Simulation summary

compound; symmetry; case; method; remark; result; measured
ordered Cd0.6Zn0.4S0.8Te0.2; Imm2; neutral Te-on-Zn antisite defect (next to 4 S), 30-atom cell, from the pure elements; DFT-LDA; doubtful: it includes the strain energy of another functional's geometry; E_form 2.61 eV; -
Fe4CoNi11; P4/mmm; -; SOGGA; -; "mean density of states in a window of roughly ±0.4 eV centred on E_F 0.845 states/eV per atom; spin polarization near the Fermi level -56.41 %; maximum site-projected spin moment 2.839 Bohr magnetons"; -
ordered MgSe0.5S0.5; P-4m2; -; GGA-PBEsol; -; Θ_D (elastic) 284.3 K; -
La4GaSb; C2/c; neutral Ga vacancy, 24-atom cell, from the pure elements; optB88-vdW; doubtful: it includes the strain energy of another functional's geometry; E_form 2.18 eV; -
rhombohedral Y2Fe17N3; -; neutral Fe-site vacancy (site 2 of 4), 44-atom cell, from the pure elements; r2SCAN meta-GGA; -; E_form 2.01 eV; -
Y2AlCo2Ir; C2/m; -; GGA-PBEsol; -; average volume per atom 16.1 Å³ per atom; -
TaWMoP3; P-6m2; Mo-site Ag, 1 in 6; HSE06 hybrid DFT; -; mean density of states in a window of roughly ±0.4 eV centred on E_F 0.325 states/eV per atom; -
InBiSe2; R3m; (11-20) face, 6.3 Å film; HSEsol; -; calculated minimum direct energy gap 1.206 eV; -
KIrF6; R-3m; -; r2SCAN meta-GGA; -; average volume per atom 15.0 Å³ per atom; -
PtAg2Cu3; Pmmm; Ag-site Cd, 1 in 12; WC; doubtful: it includes the strain energy of another functional's geometry; energy of substitution -0.51 eV; -
PbSnS2; -; (10-10)-oriented film, about 8 Å thick ({211} on the underlying cubic axes), with Hg for the outermost Pb; r2SCAN meta-GGA; -; calculated minimum direct energy gap 0.592 eV; -
CaLa2Ni4Ga2; C2/m; Ni-site Mn (4-fold site), 1 in 12; HSE06 hybrid DFT; -; "mean density of states in a window of roughly ±0.4 eV centred on E_F 0.460 states/eV per atom; spin polarization near the Fermi level -1.76 %; total spin magnetic moment of the cell 4.008 Bohr magnetons; maximum site-projected spin moment 4.275 Bohr magnetons"; -
Zn2Cr3GaSe8; R-3m; neutral Ga-on-Cr antisite defect, 28-atom cell, from the pure elements; HSE06 hybrid DFT; "not the ground state; doubtful: it includes the strain energy of another functional's geometry"; E_form 0.97 eV; -
CdSnO3; Pnma; Sn-site Ga, 1 in 8; ωB97X; doubtful: the moment doesn't fit the electron count, so bands are partly filled on this k-mesh; "calculated widest gap in the density of states around E_F 3.147 eV; calculated energy of the lowest unoccupied state relative to the highest occupied state 0.000 eV; total spin magnetic moment of the cell 0.750 Bohr magnetons; maximum site-projected spin moment 0.162 Bohr magnetons"; undoped CdSnO3 (Pnma): band gap 3.0 eV (powder)
Cd4Se3Te; P3m1; Bi substituting for Se (site 1 of 6), 1 in 18; DFT-LDA; doubtful; "total spin magnetic moment of the cell 0.433 Bohr magnetons; maximum site-projected spin moment 0.200 Bohr magnetons"; -
Ba2Hf3O8; C2/m; -; r2SCAN+rVV10; -; calculated energy gap 4.65 eV; -